Calculated properties

## orthorhombic Ge2N2O [Cmc2_1, No. 36], biaxial ε_∥ = +1.5%, (001) plane
PBE results
volume: 14.8 Å³/atom
lab value: unstrained Ge2N2O (Cmc21): volume 13.68 Å³/atom (diffraction)

## CoNi2Al3 [P21/m]
EAM (force field) results
volume: 11.4 Å³/atom